Simulation summary

crystal; symmetry; case; theory; result; experiment
NaPb₂SbTe₄; Cmmm; -; r2SCAN, of the electrons alone; "birefringence 0.402; refractive index 4.273"; -
Ga₂Te₁₁(NH₂)₂; P1; -; r2SCAN+rVV10; volume 25 Å³/atom; -
D022 NbGa₃; -; -; phonons alone in PBEsol, at 300 K; mean free path of electrons at 300 K 25.7 nm; -
pyrochlore Lu₂Sn₂O₇; -; temperature: 300, mass of: Lu, mass: 45.0; Boltzmann equation in r2SCAN, with Lu's mass set to 45; "share of the lattice thermal conductivity that is tunnelling between modes at 300 K by the Boltzmann equation in r2SCAN, with one element's mass changed 18 %; share of the heat-carrying phonons' scattering that is by four-phonon collisions at 300 K by the Boltzmann equation in r2SCAN, with one element's mass changed 10 %; free path beyond which half of the heat is carried at 300 K by the Boltzmann equation in r2SCAN, with one element's mass changed 53.6 nm"; -
WAl₃B₈; P6/mmm; -; r2SCAN meta-GGA; formation energy -0.1 eV/atom; -
NaC4N3; P-1; -; r2SCAN meta-GGA; static dielectric constant 4; -
cubic KClO₄; F4̄3m; -; r2SCAN+rVV10; volume 17 Å³/atom; volume = 17.37 Å³/atom (diffraction)
Ge₂Te₃Br₄; P3̄m1; -; rev-vdW-DF2; net magnetic moment 0.0 μB/atom; -